Simulation summary

With MS2, we obtain for a neutral Hf vacancy in Hf2AlTiC4 (Pmmm) (32-atom cell) a density of states within about 0.4 eV of the Fermi level of 0.316 states/eV per atom.
Calculations on Al₂Ni (P3̄m1) with r2SCAN yield a density of states within about 0.4 eV of the Fermi level of 0.412 states/eV per atom.
Calculations on ZnRu₂Ge (P4/mmm) with PBE yield a density of states within about 0.4 eV of the Fermi level of 0.862 states/eV per atom.
Calculations on Ge substituting for Si (Ge_{Si}) (site 4 of 4) in ordered Hf₀.₂₅Ti₀.₇₅Si (Pm) (25% Ge substitution) with PBE yield a density of states within about 0.4 eV of the Fermi level of 0.404 states/eV per atom.
Calculations on Te (tellurium) (P4/mmm) with LDA yield a density of states within about 0.4 eV of the Fermi level of 0.572 states/eV per atom.
With PW91, we obtain for CoNi3Si8 (Pm-3m) a density of states within about 0.4 eV of the Fermi level of 0.211 states/eV per atom.
Calculations on Ni₃Fe₂TiO₈ (C2/m) with LDA (VWN) (remark: doubtful) yield a density of states within about 0.4 eV of the Fermi level of 0.663 states/eV per atom, a spin polarisation near the Fermi level of -68.49 % and a largest spin moment on one atom of 1.134 μB.
Calculations on beta-Ti3Au (Pm-3n) with r2SCAN yield a density of states within about 0.4 eV of the Fermi level of 1.000 states/eV per atom.
Calculations on neutral antisite Ge on the Si sublattice (Ge_{Si}) (site 2 of 2) in SnSi₂Ge₃ (P3m1) (24-atom simulation cell) with optB88-vdW yield a density of states within about 0.4 eV of the Fermi level of 0.070 states/eV per atom.
With r2SCAN, we obtain for a neutral Pd vacancy in orthorhombic PdSe2 (Pbca) (24-atom cell) a density of states within about 0.4 eV of the Fermi level of 0.575 states/eV per atom.
With PBEsol, we obtain for Cu substituting for Zn (Cu_{Zn}) in ZnSiP₂ (zinc silicon phosphide) (P3m1) (11.1% Cu substitution) (remark: doubtful: the k-mesh, or the interpolation on it, may be too coarse) a density of states within about 0.4 eV of the Fermi level of 0.215 states/eV per atom.
With WC, we obtain for the neutral Rh vacancy (V_{Rh}) in RhAl₂ (P4/mmm) (24-atom simulation cell) a density of states within about 0.4 eV of the Fermi level of 0.398 states/eV per atom.
Calculations on a neutral native Si interstitial (Siᵢ) in TiZr₂HfSi₄ (Pm) (32-atom simulation cell) with PBE yield a density of states within about 0.4 eV of the Fermi level of 0.374 states/eV per atom.
Calculations on a neutral As vacancy in SrCo2As2 (I4/mmm) (25-atom cell) with PBEsol yield a density of states within about 0.4 eV of the Fermi level of 0.799 states/eV per atom, a spin polarisation near the Fermi level of 5.35 %, a net spin moment of the cell of 1.135 μB and a largest spin moment on one atom of 0.204 μB.
With PBEsol, we obtain for W₆Zr (Fmmm) a density of states within about 0.4 eV of the Fermi level of 0.556 states/eV per atom.
With r2SCAN, we obtain for Ti substituting for Nb (Ti_{Nb}) in Nb₂CN (R3̄m) (7.14% Ti substitution) a density of states within about 0.4 eV of the Fermi level of 0.309 states/eV per atom.
With PBE, we obtain for the neutral La vacancy (V_{La}) in Rh₃LaB₂ (P6/mmm) (36-atom simulation cell) a density of states within about 0.4 eV of the Fermi level of 0.414 states/eV per atom.
Calculations on the neutral C vacancy (V_{C}) (site 2 of 3) in Ta₂Ti₂C₃ (R3m) (28-atom simulation cell) with PBE (remark: doubtful: the average over energy may be far from the value at the Fermi level itself, and can even change the other way) yield a density of states within about 0.4 eV of the Fermi level of 0.573 states/eV per atom.
Calculations on Fe (iron) (Fm3̄m) with PBEsol (remark: doubtful) yield a density of states within about 0.4 eV of the Fermi level of 1.645 states/eV per atom, a Drude plasma energy (mean over directions) of 8.531 eV and a resistivity times mean free path, ρλ (mean over directions) of 3.066 10⁻¹⁶ Ω m². As measured, Fe (Im-3m) has a plasma energy of 4.09 eV (Drude fit by eye to infrared optical constants).
With LDA, we obtain for Ga substituting for Al (6-fold site) in δ-Al3Ni2 (P-3m1) (1 in 18) a density of states within about 0.4 eV of the Fermi level of 0.290 states/eV per atom.
With PBE, we obtain for B2 cobalt aluminide (remark: doubtful) a density of states within about 0.4 eV of the Fermi level of 0.449 states/eV per atom.
Calculations on Fe substituting for W (next to 2 Mo and 6 W) in TaW5Mo2 (Pm) (1 in 20) with r2SCAN yield a density of states within about 0.4 eV of the Fermi level of 0.442 states/eV per atom, a spin polarisation near the Fermi level of 6.06 % and a largest spin moment on one atom of 2.724 μB.
Calculations on Ni substituting for Al (Ni_{Al}) in CuAl (P4/mmm) (substituted fraction x = 1/16) with PBE yield a density of states within about 0.4 eV of the Fermi level of 0.276 states/eV per atom.
Calculations on Co substituting for Ru in RuNiAl4 (R-3m) (1 in 4) with AM05 yield a density of states within about 0.4 eV of the Fermi level of 0.492 states/eV per atom.